- rock-salt CdS: r2SCAN average volume per atom 20.3 Å^3/atom [experiment: CdS (F-43m): volume 24.81 Å³/atom (diffraction)]
- InW2N5 in P42/mnm: r2SCAN magnetic moment 0.00 μB per atom
- V4Pd3Cu in C222: r2SCAN average volume per atom 14.0 Å^3/atom
- Hg4SiO4 in P1: r2SCAN+rVV10 density 9.53 g/cm³, energy relative to competing phases 34 meV/atom, cohesive energy of the solid 3.34 eV atom⁻¹
- AgSbSe2 in R-3m, (01-15) surface: r2SCAN+D4 E_surf 0.38 J/m^2
- CePtAl in Imm2: r2SCAN (remark: the magnetic order is undecided) magnetic moment 0.28 μB per atom
- Y2Ti2Si3 in C2/c: r2SCAN site magnetic moment (max.) 0.90 μ_B, volume magnetization μ0M 0.16 T, absolute DOS spin polarization at EF 5 %, energetic preference for ferromagnetism over the lowest-lying alternative ordering 4 meV per magnetic atom
- Sc6MnNi in Imm2: r2SCAN magnetic moment 0.00 μB per atom
- Li3NbO4 in P-1: HSE06 computed minimum vertical gap between the valence and conduction bands 5.92 eV
- cristobalite-type PON in I212121: r2SCAN+rVV10 computed energy gap 5.71 eV
- spinel LiCo2O4: r2SCAN ΔEf -1.52 eV atom⁻¹
- Ba8Sc2Cr4Hf5V2As2O20 in P4/mmm: r2SCAN density 7.10 g/cm³, energy relative to competing phases 33 meV/atom, cohesive energy of the solid 6.22 eV atom⁻¹, total density of states (TDOS) at EF 0.12 per eV per atom
- AgMgZnInTe4 in I-4: r2SCAN+rVV10 shear modulus 16 GPa, modulus of elasticity in tension 42 GPa
- NiSiB2O6 in C2/c: r2SCAN+U site magnetic moment (max.) 1.69 μ_B, volume magnetization μ0M 0.00 T, energetic preference for ferromagnetism over the lowest-lying alternative ordering -1 meV per magnetic atom
- FeO2 in C2/m: r2SCAN (remark: the magnetic order is undecided) site magnetic moment (max.) 2.89 μ_B, volume magnetization μ0M 0.00 T
- KCuTe in P63/mmc: r2SCAN computed energy gap 1.08 eV
- GeTe2 in I-42d: r2SCAN+rVV10 computed minimum vertical gap between the valence and conduction bands 1.17 eV
- A-site-ordered perovskite NdCu3Fe4O12: a test of r2SCAN+U's magnetic order (no splitting calculated) (remark: not an altermagnet) average altermagnetic spin splitting (HSE06) 0.000 eV
- NaRuO2F2 in I-42m: r2SCAN average volume per atom 12.4 Å^3/atom
- Cd4Fe6Te13 in I-43m: HSE06 computed energy gap 1.18 eV
- Ir6Ge in P4/mmm: r2SCAN density 19.41 g/cm³, energy relative to competing phases 180 meV/atom, cohesive energy of the solid 6.58 eV atom⁻¹, total density of states (TDOS) at EF 0.86 per eV per atom
- Be3In2O4 in P63/mmc: r2SCAN magnetic moment 0.00 μB per atom
- CuCo2Se3 in Cmcm: r2SCAN+rVV10 site magnetic moment (max.) 1.59 μ_B, volume magnetization μ0M 0.00 T, absolute DOS spin polarization at EF 0.00 %, energetic preference for ferromagnetism over the lowest-lying alternative ordering -63 meV per magnetic atom
- MgScSbO5 in C2/c: r2SCAN+rVV10 average volume per atom 11.5 Å^3/atom
- Ba3CaGeN4 in C2: r2SCAN density 5.37 g/cm³, energy relative to competing phases 36 meV/atom, cohesive energy of the solid 4.21 eV atom⁻¹
- MgZrSe3 in R3c: r2SCAN+rVV10 ΔEf -1.44 eV atom⁻¹
- AgBSe2 in I-42d: r2SCAN average volume per atom 19.1 Å^3/atom
- KYGe2 in Cmcm, non-spin-polarized: r2SCAN ΔEf -0.59 eV atom⁻¹
- Co2RuGa4 in P4/mmm: r2SCAN site magnetic moment (max.) 1.14 μ_B, volume magnetization μ0M 0.05 T, absolute DOS spin polarization at EF 24 %, energetic preference for ferromagnetism over the lowest-lying alternative ordering -20.9 meV per magnetic atom
- H6B8O15 in Aem2: HSE06 computed energy gap 9.62 eV
- NiW2O7 in C2/c: r2SCAN+U+rVV10 ΔEf -2.02 eV atom⁻¹
- Al2O(P2O7) in Imm2: DD-RSH-CAM computed energy gap 10.76 eV [experiment: Al2O(P2O7) (phase not stated): optical gap 8.1 eV]